Simulation summary

Task: estimate the LDA result for ordered Al₁.₂₅Ga₀.₇₅GeO₅ in P1, triclinic.
Answer: computed band gap 3.17 eV

Task: estimate the HSE06 result for Zn₆S₂TeSe₃ in P1, triclinic.
Answer: computed band gap 2.39 eV

Task: estimate the HSE06 result for a (101) film of BaPt4Al4 (about 8 Å thick (on the ordered crystal's own axes), with In for the outermost Al).
Answer: computed band gap 0.00 eV

Task: estimate the PBEsol result for the Cs₂TcBr₆ (110) surface in Fm3̄m, cubic (3.7 Å film).
Answer: computed band gap 0.00 eV

Q: What does HSE06 give for BaZn₂InSn in P4/nmm, tetragonal?
A: The computed band gap is 0.00 eV.

Q: What does HSE06 give for the (100) surface of Nb6VPt in I4/mmm (6.8 Å film)?
A: The computed band gap is 0.00 eV.

Q: What does HSE06 give for the TiNb₃CN₃ (112̄0) surface in R3m, rhombohedral (6.2 Å film)?
A: The computed band gap is 0.00 eV.

Q: What does PBEsol give for the Ba₃Ga₂Ge₂ (010) surface in Immm, orthorhombic (7.5 Å film)?
A: The computed band gap is 0.00 eV.

Q: What does HSE12s give for the Rh₃In₄ (101̄1) surface in R3̄m, rhombohedral (11.5 Å film)?
A: The computed band gap is 0.00 eV.

Task: estimate the PBEsol result for V₄Rh in C2/m, monoclinic.
Answer: computed band gap 0.00 eV

Q: What does HSEsol+SOC give for the (100) surface of LaCoBN in P4/nmm (9.2 Å film)?
A: The computed band gap is 0.00 eV.

Q: What does HSE06+D3 give for ScClI₂ in C2/m, monoclinic?
A: The computed band gap is 3.28 eV.

Q: What does r2SCAN give for WB in P2₁/m, monoclinic?
A: The computed band gap is 0.00 eV.
As measured, WB (Cmcm) has a band gap of 0 eV (a metal, no gap).

Task: estimate the LDA (VWN) result for Ca2CdI6 in C2/m.
Answer: computed band gap 2.29 eV

Q: What does HISS give for the ordered In₀.₅GaAl₀.₅O₃ (001) surface in C2/c, monoclinic (7.8 Å film)?
A: The computed band gap is 3.89 eV.

Task: estimate the HISS result for the SrIn₅ (100) surface in Cmmm, orthorhombic (4.7 Å film).
Answer: computed band gap 0.00 eV